Heusler SnPd2Sc, +3% uniaxial strain along [001], other dimensions held
functional: DFT-PBEsol
basal-plane ρe-ph at 300 K: 63.81 μΩ-cm
ρph(300 K) along c: 59.53 μΩ-cm
electron-phonon mass enhancement parameter λ: 0.916
electron mean free path at 300 K: 2.897 nm
experiment: unstrained SnPd2Sc (Fm-3m): electron–phonon coupling constant 0.52 (polycrystal, by McMillan's formula, inverted McMillan formula from Tc and the Debye temperature); unstrained SnPd2Sc (Fm-3m): resistivity 86.38 μΩ cm (polycrystal, 300 K, ac van der Pauw four-probe)

SiSe2 (Pa-3)
functional: SCAN
remark: doubtful: it includes the strain energy of another functional's geometry
total energy with respect to the I-42d structure: 511.8 meV per atom

Sc3S2 (R-3m)
functional: DFT-PBEsol
resistivity ρ at 300 K: 90 μΩ-cm

AgAu2CdBa (F222)
functional: DFT-PBEsol
cell volume per atom: 24 Å^3/atom

Ni2W3 (C2/m)
functional: SevenNet-l3i5 (machine-learned potential)
Hill-averaged shear modulus GH: 50.97 GPa
VRH Young's modulus: 142.3 GPa
Poisson's ratio from the Hill-averaged bulk and shear moduli: 0.396
vL (polycrystal): 4.328 km/s
transverse sound velocity vt of the polycrystalline aggregate: 1.794 km/s
Debye temperature (elastic): 250.6 K

PtTaSr (P4/nmm)
functional: DFT-PBEsol
second-order elastic constant C33: 87.54 GPa
second-order elastic constant C44: 24.95 GPa
direction-averaged ωp: 3.317 eV
in-plane Drude plasma frequency: 3.857 eV
c-axis Drude plasma frequency: 1.802 eV
orientationally averaged ρλ figure of merit: 16.56 10⁻¹⁶ Ω m²

PbSrSeO6 (P312)
functional: DFT-PBEsol
harmonic mean of the directional hole effective masses: 4.423 m0
Hill-averaged shear modulus GH: 39.76 GPa
VRH Young's modulus: 104.1 GPa
second-order elastic constant C11: 195.1 GPa
second-order elastic constant C12: 107.0 GPa

Al4Ga3ZnCa2 (P-4m2)
functional: HISS
computed E_gap: 0.0 eV